DFT results

[HSE06@PBE] LaAlO₃ (Imma, #74), +2.25% shear deformation between [100] and [010]: calculated lowest direct bandgap = 5.889 eV; vs lab value: unstrained LaAlO3 (perovskite, R-3c): band gap = 5.6 eV
[DFT (r2SCAN)] Ba₂FeTaO₆ (P4/mmm, #123): magnetic moment = 0.47 μ_B/atom
[GLLB-SC] WMoTe4, sheet: electron band mass = 0.45 m_0
[GFN1-xTB (tight binding)] rock-salt PbTe, uniaxial strain ∥ [001]: -2.4%: mean atomic volume = 29.4 Å³/atom; vs lab value: unstrained PbTe (Fm-3m): volume = 29.18 Å³/atom (diffraction)
[MACE-MPA-0 (machine-learned potential)] PbSb2O6-type SrSb₂O₆ (P3̄1m, #162): enthalpy of formation = -2.11 eV/atom
[MACE-MPA-0 (machine-learned potential)] Al₆N₃P₂As (P3m1, #156): elastic stiffness coefficient c44 = 44.50 GPa, Poisson's ratio ν_H in the Hill approximation = 0.328, longitudinal sound speed in the polycrystalline material = 7.507 km/s, aggregate shear-wave velocity V_S = 3.796 km/s, elastic Debye temperature θ_D = 508.4 K
[LAK] ordered WS₀.₂₅Se₁.₇₅ (P3m1, #156), [112̄0] axis strained by -3%, remaining dimensions unchanged: calculated electronic band gap = 0.92 eV
[GFN1-xTB (tight binding)] hcp Ti, ε_biax = +1% in the (0001) plane: softest optical mode frequency at q = 0 (negative if unstable) = 154.0 cm-1
[DFT (PBE)] Ag₃In₃Sb₂ (Pmm2, #25), external pressure of 4 GPa: a-axis lattice constant = 4.403 angstrom, lattice parameter b = 6.041 angstrom, unit-cell edge length c = 6.818 angstrom, ρ_calc = 8.347 g cm⁻³, avg. NN distance r_NN = 2.923 angstrom
[DFT (r2SCAN)] BiCrO₂F₂ (C2/c, #15): magnetic moment = 0.00 μ_B/atom
[PBE+D3(BJ)] MgSb₂O₆ (Cmmm, #65) (remark: doubtful: it includes the strain energy of another functional's geometry): total energy with respect to the P42/mnm-ordered phase = 65.08 meV per atom
[DFT (r2SCAN)] NiO (F4̄3m, #216), cell parameters taken from ZnO: DOS within ~0.2 eV of E_F = 0.805 states/eV per atom, mean carrier speed at the Fermi energy = 1.904 10⁵ m/s, spin polarization near E_F = -99.86 %, maximum site-projected spin moment = 1.640 μ_B; vs lab value: unstrained NiO (Fm-3m): ordered moment = 2.2 μB (for Ni, 300 K, magnetic X-ray scattering)